Computed values

formula & space group & system & method & remark & result & experimental value \\
\hline
InGeTe3 & P-31m & - & HSE12 & - & computed band gap E_g 1.27 eV & - \\
MgZnIn & P-6m2 & (11-20) face, d_slab = 6.9 Å & HSE06 & - & computed band gap E_g 0.00 eV & - \\
Co2AuSn4 & R-3m & (10-11) face, d_slab = 10.7 Å & MACE-MPA-0 (machine-learned potential) & - & surface energy 0.85 J/m^2 & - \\
BaMnCoP2 & I-4m2 & - & LDA & - & mean density of states in a window of roughly ±0.4 eV centred on E_F 0.596 states/eV per atom & - \\
UNi2P2 & I4/mmm & - & CHGNet 0.3.0 (machine-learned potential) & - & V/N 14.0 A^3/atom & - \\
Mo6Ag & Fmmm & (010) face, d_slab = 6.6 Å & r²SCAN+D3(BJ)-ATM & - & mean density of states in a window of roughly ±0.2 eV centred on E_F 0.927 states/eV per atom & - \\
Cr2Co & I4/mmm & cobalt-site rhodium, 1 out of 9 & PBEsol & - & cell length a 2.432 angstrom; cell length c 11.08 angstrom; average of the 12 shortest interatomic distances from the doping site 2.490 angstrom; per-atom volume change ΔV/V_0 1.565 % & - \\
tungsten monophosphide & P-6m2 & - & r2SCAN & - & V/N 14.5 A^3/atom & WP (Pnma): volume = 14.39 Å³/atom (diffraction) \\
RhCu5 & R32 & neutral rhodium vacancy, 24-atom supercell & HSE12s & - & mean density of states in a window of roughly ±0.4 eV centred on E_F 0.272 states/eV per atom & - \\
germanium disulphide & Fdd2 & - & PBEsol & - & cell length a 10.99 angstrom; b lattice parameter 22.55 angstrom; cell length c 7.986 angstrom & a = 11.66, b = 22.34, c = 6.86 Å (diffraction, on the paper's own axes) \\
aluminium trichloride & R-3 & - & r²SCAN+D3(BJ) & - & V/N 22.1 A^3/atom & AlCl3 (C2/m): volume = 22.09 Å³/atom (diffraction) \\
CdHgZn2S4 & Pm & neutral sulfur vacancy (next to 1 Cd, 2 Hg and 1 Zn), 32-atom supercell & HSE06 & - & mean radial displacement of the defect's first coordination shell (positive outward) -0.302 angstrom; largest host-atom relaxation distance 0.695 angstrom & - \\
Pd2Al & Pnma & palladium-site platinum (site 2 of 2), 1 out of 16 & vdW-DF3-opt2 & doubtful: it includes the strain energy of another functional's geometry & substitutional energy -0.15 eV & - \\
Sn5BiSb4 & I4/mmm & - & r²SCAN+D3(BJ) & - & formation energy from the elements 0.03 eV/atom & - \\
NiAgCu6 & Pm & neutral silver vacancy, 32-atom supercell & HSE06 & - & mean density of states in a window of roughly ±0.4 eV centred on E_F 0.278 states/eV per atom & - \\
La2Zn2CdGa2 & C2/m & - & r2SCAN & - & ρ 6.965 g cm⁻³; mean distance to the closest neighbouring atom 2.776 angstrom; cell length a 10.83 angstrom; b lattice parameter 4.547 angstrom; cell length c 6.799 angstrom; angle β between the conventional lattice vectors a and c 109.8 ° & - \\